First-principles data

β-Sn in I41/amd, +2% biaxial strain in the (001) plane, other dimensions held / DFT (r2SCAN) / calculated energy gap: 0.00 eV; vs experiment: unstrained Sn (I41/amd): band gap = 0 eV (a metal, no gap)
GeBi2Se4, 2D sheet / SCAN (remark: doubtful) / valence band maximum below the vacuum level: 5.93 eV
LaB12Pb in P4/mmm / DFT-PBEsol / a: 4.160 Å / cell length c: 8.341 Å / mass density: 5.473 g/cm^3 / avg. NN distance r_NN: 1.871 Å / shortest bond length from La to its first coordination sphere: 3.049 Å / longest La bond length in the first coordination shell: 3.056 Å
Cs2HF in R-3m, +1.2% uniaxial strain along [0001] / DFT-PBE / softest optical mode frequency at q = 0 (negative if unstable): 36.04 cm⁻¹
GaN in P6_3/mmc / SCAN / calculated energy gap: 1.80 eV; vs experiment: GaN (P63mc): band gap = 3.36 eV (bulk)
Nb2Se2STe, 2D sheet / DFT (r2SCAN) / calculated energy gap: 0.00 eV
HgZn4S5 in I-4m2 / DFT (LDA) / conduction-band effective mass: 0.13 m₀
WMoSe2Te2 in P3m1, +1.6% uniaxial strain along [1-100] / rev-vdW-DF2 / a: 3.457 Å / cell length c: 27.04 Å / mass density: 8.304 g/cm^3 / avg. NN distance r_NN: 2.614 Å / shortest bond length from Mo to its first coordination sphere: 2.556 Å / longest Mo bond length in the first coordination shell: 2.733 Å
Li2CaSrH6 in P4/mmm / PET-OMat-S (machine-learned potential) / softest optical mode frequency at q = 0 (negative if unstable): 89.44 cm⁻¹
Bi2Cd in I4/mmm, on the lattice of Bi2Pd / DFT (LDA) / softest optical mode frequency at q = 0 (negative if unstable): 38.83 cm⁻¹
TiMoN2 in P6_3/mmc, at 16 GPa / SevenNet-l3i5 (machine-learned potential) / atomic volume: 9.5 Å³ per atom
Y2Ag2Mn3O10 in I4/mmm / PBE+U / atomic volume: 11.7 Å³ per atom
Cr3Co4CuO12 in Im-3 / PBE+U / atomic volume: 9.3 Å³ per atom
tetragonal BaTiO3 in P4mm, -1% uniaxial strain along [001] / hybrid DFT (HSE06) / calculated lowest direct band-gap energy E_dir: 3.755 eV; vs experiment: unstrained BaTiO3 (tetragonal, P4mm): smallest direct gap = 3.05 eV (single crystal, 298 K, from k^2 extrapolation, optical absorption edge)
CuZnS2 in C2/m / PW91 / atomic volume: 17.2 Å³ per atom
VO2F in P4/mmm, on the lattice of NbO2F / LDA (VWN) / calculated energy gap: 0.00 eV
zinc-blende ZnS, -2.4% biaxial strain in the (001) plane / DFT-PBE / atomic volume: 19.7 Å³ per atom; vs experiment: unstrained ZnS (F-43m): volume = 19.09 Å³/atom (diffraction)
ZrSnS4 in Cmmm / DFT-PBEsol / softest optical mode frequency at q = 0 (negative if unstable): -61.00 cm⁻¹
RbNiI3 in P6_3/mmc / DFT (r2SCAN) / calculated energy gap: 1.07 eV
Mg2CdZn3O6 in Cm, +1% biaxial strain in the (001) plane / DFT-PBE (remark: doubtful: the differences between the cells may be largely numerical noise or rounding) / conduction-band effective mass: 0.20 m₀
Au5Cu3Sn8 in P2/m / PET-MAD-S 1.6 (machine-learned potential) / softest optical mode frequency at q = 0 (negative if unstable): 35.60 cm⁻¹
InGa2Al3P6 in Cm, -0.8% uniaxial strain along [001] / DFT-PBEsol / conduction-band effective mass: 0.35 m₀
In4P3As in P3m1 / DFT-PBEsol / bulk modulus B: 63 GPa
Cs2LaYZn2Te6 in C2/m, +2% uniaxial strain along [001] / PET-OMat-S (machine-learned potential) / strain energy E_s: 2.074 meV per atom / uniaxial tensile stress (negative in compression): 0.848 GPa
HfZr3O8 in Amm2, -3% biaxial strain in the (001) plane / DFT-PBEsol / a: 3.471 Å / cell length b: 6.940 Å / cell length c: 10.49 Å / mass density: 7.625 g/cm^3 / avg. NN distance r_NN: 2.041 Å / shortest bond length from O to its first coordination sphere: 2.030 Å
tetragonal gamma-LiAlO2, +1% biaxial strain in the (001) plane / DFT-PBEsol / calculated lowest direct band-gap energy E_dir: 4.559 eV
SnWO5 in Pmc2_1 / MACE-MPA-0 (machine-learned potential) / atomic volume: 17.3 Å³ per atom
β-Si3N4 in P6_3/m, started as P63 / PET-OMat-S (machine-learned potential) / bulk modulus B: 231 GPa; vs experiment: bulk modulus = 225 GPa (β, ceramic, sintered with 2 wt% Al2O3 and 6 wt% Y2O3, over 99.5% dense)
α-GeTe, +1.6% biaxial strain in the (11-20) plane / HSE06@PBE / calculated energy gap: 0.54 eV; vs experiment: unstrained GeTe (distorted rock salt, R3m): band gap = 0.6 eV
Ta2TiMoS8 in Pmm2, -0.5% biaxial strain in the (010) plane / r2SCAN+D3(BJ) / atomic volume: 18.9 Å³ per atom
TiMoSi2 in P2_1/m, -2.4% uniaxial strain along [001] / DFT-PBEsol / near-Fermi-level density of states (DOS, window half-width ≈ 0.2 eV): 0.461 states/eV per atom / strain energy E_s: 5.072 meV per atom / uniaxial tensile stress (negative in compression): -4.901 GPa
Hf3MoNb2N6 in P-3m1 / DFT (r2SCAN) / atomic volume: 11.0 Å³ per atom